Computed values

compound  symmetry  theory  volume [Å³ per atom]  experimental value
Fe5Si3  Cmmm, orthorhombic  LDA  10.1  Fe5Si3 (P63/mcm): volume 11.58 Å³/atom (diffraction)
ZnGa2Se3Te  C2, monoclinic  HSE06  26.1  -
Ca2PtLi  Cm  PBEsol  26.8  -
K2RbAg3O6  P2/m, monoclinic  SevenNet-l3i5 (machine-learned potential)  17.7  -
GaTaO4 (gallium orthotantalate)  Pnc2, orthorhombic  SevenNet-0 (machine-learned potential)  11.0  -
Ta4PtNi  P4/mcc  PBEsol  16.3  -
Zn3Cd2S4Se  P1  SevenNet-0+D3(BJ) (machine-learned potential)  22.2  -
In2GaP2Sb  Cm, monoclinic  HSE06  26.5  -
h-boron nitride  -  LDA  8.6  volume 9.04 Å³/atom (diffraction)
RbK2I3  Immm, orthorhombic  PET-OMat-S (machine-learned potential)  48.5  -
TiTaAl2C4  C2/m, monoclinic  PBEsol  10.1  -
CuHgCo2S4  P2/m, monoclinic  PBEsol  16.5  -